Computed values

Calculations on BaCaB2O5 (C2) with r2SCAN yield a volume of 13.5 Å^3/atom. Calculations on IMgO6Tl (P312) (at 4 GPa) with PBEsol yield a volume of 11.8 Å^3/atom. With MACE-MPA-0 (machine-learned potential), we obtain for MgCdZnO3 (P3m1) (-1.5% uniaxial strain along [1-100]) a volume of 13.7 Å^3/atom. With r2SCAN, we obtain for CaOSnSr2 (P4/mmm) a volume of 25.7 Å^3/atom. With r2SCAN, we obtain for H5NaRb4 (R-3m) a volume of 24.2 Å^3/atom. Calculations on Al2Te5 (I4/m) with PBEsol yield a volume of 30.5 Å^3/atom. With PBEsol, we obtain for Fe2Mn2Ni (I4mm) (+0.5% uniaxial strain along [001]) (remark: doubtful) a volume of 10.6 Å^3/atom. With PBEsol, we obtain for Mg2YSi2 (P4/mmm) (+1.6% biaxial strain in the (001) plane) a volume of 20.2 Å^3/atom. With r²SCAN+SOC, we obtain for TiNbCAs (P63mc) a volume of 13.8 Å^3/atom. Calculations on InO4Sb (I41/amd) with r2SCAN yield a volume of 13.5 Å^3/atom. With HSE06, we obtain for FeTi4 (I4/m) (+1.6% biaxial strain in the (001) plane) a volume of 15.7 Å^3/atom. With r2SCAN, we obtain for PtCdAgZn (P4mm) a volume of 16.7 Å^3/atom. Calculations on BaPdLiGa (R3m) with LDA yield a volume of 22.7 Å^3/atom. With revTPSS, we obtain for Hf4N (Pm-3m) (-1.5% uniaxial strain along [001]) a volume of 17.7 Å^3/atom. Calculations on In2AlAsSb2 (I-4m2) with PBEsol yield a volume of 30.6 Å^3/atom. Experiment gives GeO6SrTe (P312) a volume of 13.34 Å³/atom (diffraction). With PET-OMAD-S (machine-learned potential), we obtain for GeO6SrTe (P312) a volume of 13.8 Å^3/atom.